[PBEsol] InAu2 (No. 194): volume = 18.5 Å³/atom
[PBE0@PBE] Zn2CdSeTe2 (No. 8): calculated band gap = 2.19 eV
[PBEsol] BSnN2Cl (No. 119): calculated smallest direct gap = 1.338 eV
[HSE06@PBE] arsenic trisulfide (As2S3), two-dimensional crystal, uniaxial strain of +2% in the sheet plane, transverse to the shortest primitive vector, no Poisson relaxation: ionization energy = 6.34 eV
[r2SCAN] Hf8C5 (No. 166), ε_biax = -1% in the (0001) plane: strain normal to the (0001) plane = 0.543 %
[PBEsol] molybdenum phosphide (MoP) (No. 194), starting prototype: NiAs: volume = 14.2 Å³/atom; vs measured: MoP (P-6m2): volume 14.35 Å³/atom (diffraction)
[PET-OMat-S (machine-learned potential)] Mo2TaZrSi4 (No. 25) (remark: without LO-TO splitting): highest zone-center phonon frequency = 389 cm-1
[r2SCAN+D4] AsGa2AlN4 (No. 115), at a pressure of 9 GPa: volume = 11.4 Å³/atom